| crystal | space group | system | observed | method | result |
|---|---|---|---|---|---|
| Heusler Co2MnGe | - | - | - | r2SCAN meta-GGA | volume 11.5 Å³ per atom |
| scheelite-type ZrSiO4 | - | - | volume = 10.09 Å³/atom (diffraction) | r2SCAN meta-GGA | volume 9.9 Å³ per atom |
| Sc4As3Se | Cmmm | - | - | a learned potential, at 300 K with vibrations, on a structure that the potential relaxed and DFT didn't | volume at 300 K with vibrations by a learned potential 20.31 Å³ per atom |
| CuGa3As2Te2 | P-4m2 | (001) surface | - | the study of adsorption in HSE06+D4 (starting from r2SCAN's structures) | adsorption energy of CO by HSE06+D4 -0.70 eV |